Crystal & Symmetry & Case & measured & Theory & Remark & Result \\
\hline
hexagonal WSi2 & P6222 & - & WSi2 (C11b, I4/mmm): refractive index = 3.369 (single crystal, at 400 nm, along c, reflectivity and ellipsometry) & HSE & - & electronic permittivity 23.8; refractive index 4.88; birefringence 0.124; reflectance below the gap 0.436; electronic polarisability 8.44 Å³ per formula unit \\
C$_{2}$H$_{3}$N & Cmc2$_{1}$, No. 36 & - & highest zone-centre phonon = 2996 cm⁻¹ (81 K, infrared transmission) & r2SCAN+rVV10 & without LO-TO splitting & highest zone-center phonon frequency 3106 cm⁻¹ \\
O$_{5}$SSn & C2/c, No. 15 & - & - & r²SCAN & - & vibrational free energy (50 K) 91 meV/atom; vibrational free energy (100 K) 89 meV/atom; vibrational free energy (200 K) 80 meV/atom; vibrational free energy (298 K) 65 meV/atom; vibrational free energy (600 K) -13 meV/atom; vibrational free energy (1000 K) -167 meV/atom \\
FeGaO$_{6}$Ru & P-31c, No. 163 & T/K = 300 & - & r2SCAN+U & - & frequency below which heat is carried in 100 nm grains (50%) 89 cm-1; frequency below which heat is carried in 100 nm grains (90%) 207 cm-1 \\
Ag2CuSbS4 & I-42m & electrons & - & HSE06 with spin–orbit coupling & - & Seebeck coefficient at 300 K (doping 1e+18 per cm³) -258 μV/K; Seebeck coefficient at 300 K (doping 1e+19 per cm³) -100 μV/K; Seebeck coefficient at 300 K (doping 1e+20 per cm³) -60 μV/K \\
MgHfN2 & R-3m & - & - & r2SCAN with spin–orbit coupling & - & undoped conductivity over relaxation time (a, 900 K) 0.00094 ×10¹⁸ per Ω m s; undoped conductivity over relaxation time (c, 900 K) 0.00086 ×10¹⁸ per Ω m s \\
FLuS & R-3m, No. 166 & T/K = 300 & - & r²SCAN & - & cubic forces at classical thermal displacements percent of harmonic 17; four phonon percent of heat carrying phonons scattering 7; tunnelling percent of conductivity 4 \\
Co$_{2}$F$_{6}$Mg & R3, No. 146 & - & - & r2SCAN+U and PBEsol+U & - & static dielectric constant 5 \\
NaSmTe$_{2}$ & R-3m, No. 166 & - & - & r2SCAN+rVV10 & - & formation energy -1.6 eV per atom \\
CuIn$_{3}$La$_{3}$Pd$_{2}$ & P-62m, No. 189 & - & - & r²SCAN & - & plasma energy 3.3 eV; root mean square Fermi speed 0.42 ×10⁶ m/s; states of both spins at Fermi level 0.57 per eV per atom; electron phonon coupling lambda 0.44; transport electron phonon coupling 0.46; phonon energy below which half of the transport coupling lies 11 meV \\
cubic spinel In$_{2}$S$_{4}$Zn & - & free holes & - & HSE06 with spin–orbit coupling & - & Seebeck coefficient at 900 K (doping 1e+18 per cm³) 836 μV/K; Seebeck coefficient at 900 K (doping 1e+19 per cm³) 637 μV/K; Seebeck coefficient at 900 K (doping 1e+20 per cm³) 439 μV/K; Seebeck coefficient at 900 K (doping 1e+21 per cm³) 241 μV/K \\
CaMgPSbSr & Cmc2$_{1}$, No. 36 & - & - & r2SCAN and r2SCAN+rVV10 & - & largest Pockels coefficient 2.64 pm/V; largest n3r 61.1 pm/V; largest n3r over the permittivity along the field 4.03 pm/V \\
GaLaOSe$_{2}$ & Pca2$_{1}$, No. 29 & - & - & r2SCAN with spin–orbit coupling & - & undoped Seebeck coefficient (900 K) 200 μV/K \\
PS$_{4}$Sm & I4$_{1}$/acd, No. 142 & - & - & r²SCAN & - & highest phonon frequency 596 cm-1; mean phonon frequency 250 cm-1; Debye temperature of the mean phonon frequency 481 K; widest phonon gap 125 cm-1; zero point energy 46.6 meV/atom; isochoric specific heat at 298 K 0.415 J/(g K) \\
PPdS & Pbcn, No. 60 & conduction-band electrons & - & HSE06 with spin–orbit coupling & - & Seebeck coefficient at 900 K (doping 1e+18 per cm³) -726 μV/K; Seebeck coefficient at 900 K (doping 1e+19 per cm³) -528 μV/K; Seebeck coefficient at 900 K (doping 1e+20 per cm³) -330 μV/K; Seebeck coefficient at 900 K (doping 1e+21 per cm³) -144 μV/K \\
YBO3 & R-3c & at 600 K & - & r²SCAN & - & lattice thermal conductivity 3.3 W/(m K); isotopically pure lattice thermal conductivity 3.4 W/(m K); lattice thermal conductivity in 100 nm grains 2.9 W/(m K); lattice thermal diffusivity 1.1 mm²/s; isochoric heat capacity 2.98 MJ/(m³ K); heat capacity weighted anharmonic linewidth percent of frequency 4.3 \\